Computed values

r2SCAN predicts that the (0001) surface of Gd3InO6 (R-3) has a specific surface energy of 1.33 J m-2.
r2SCAN predicts that CsGdOs4Si4 (P4/mmm) has a bulk modulus B of 67 GPa.
r2SCAN predicts that Y4Zr5W2C8 (C2/m) has a highest magnetic moment on any atom of 0.06 Bohr magnetons, a magnetization of 0.00 T and an absolute DOS spin polarization at E_F of 0.00 %.
r2SCANh predicts that Ba23Mo8O48Pb (P-1) has a volume per atom of 16.7 Å³ per atom.
r2SCAN+rVV10 gives the Li3Sb2Y (01-11) surface (P-3m1) a specific surface energy of 0.67 J m-2.
r2SCAN predicts that BaCa2Li4N6Si2 (C2/m) has a D_calc of 3.38 g cm⁻³, an energy above the lowest-energy combination of other phases of 119 meV atom⁻¹ and an E_coh per atom of 4.36 eV/atom.
HSE06 predicts that GdS3Si (R-3) has a calculated energy band gap of 2.01 eV.
r2SCAN predicts that Ga6KPt (P4/nbm) has a volume per atom of 21.8 Å³ per atom.
r2SCAN+rVV10 gives Al2AsBi (I-42d) a volume per atom of 26.8 Å³ per atom.
r2SCAN predicts that C3Si2Ta4 (P-3m1) has a volume per atom of 12.8 Å³ per atom.
r2SCAN predicts that sodium magnesium trifluoride (Pm-3m) has a formation enthalpy of -3.46 eV/atom. When NaMgF3 (Pnma) is measured, the formation enthalpy is -1702 kJ/mol (powder, 298 K, precipitation calorimetry).
r2SCAN+rVV10 gives metallic silver (Cmmm) a net spin moment of 0.00 μ_B/atom.
r2SCAN+rVV10 predicts that NaBi2OS2Cl (P4/nmm) has a bulk modulus B of 58 GPa.
r2SCAN+rVV10 predicts that Cu2HgSnTe4 (Cmcm) has a net spin moment of 0.00 μ_B/atom.
vdW-DF3-opt2 gives Pb2S2Ta (P63/mmc) a D_calc of 9.26 g cm⁻³, an energy above the lowest-energy combination of other phases of 44 meV atom⁻¹ and a D(E_F) of 0.43 per eV per atom.
r2SCAN gives In7Ir8K15O30 (P-1) a formation enthalpy of -1.44 eV/atom.
r2SCAN predicts that the GeN2Zr4 (130) surface (Cmcm) has a work function of 3.52 eV.
r2SCAN+rVV10 predicts that BaLaSb (I4/mmm) has a formation enthalpy of -1.09 eV/atom.
r2SCAN gives N4Sc3Zr (Pm-3m) a bulk modulus B of 229 GPa.
the study of adsorption in HSE06 (starting from r2SCAN's structures) gives the AsPt3Se5 (0001) surface (P31m) (remark: at this coverage) an E_ads(H) from HSE06 of -0.12 eV, an E_ads(S) from HSE06 of 0.65 eV and a hydrogen adsorption energy minus sulfur adsorption energy with the HSE06 hybrid functional of -0.77 eV.
r2SCAN gives the Fe3ScSi2 (20-21) surface (P6/mmm) a specific surface energy of 2.12 J m-2.
r2SCAN gives AsB2BiO6 (P213) a shear modulus of elasticity of 22 GPa and an E-modulus of 58 GPa.
r2SCAN predicts that the Hf12N13 (21-31) surface (R-3) has a specific surface energy of 1.74 J m-2.
r2SCAN+rVV10 predicts that MoTa5Te4 (Cmmm) has a calculated energy band gap of 0.00 eV.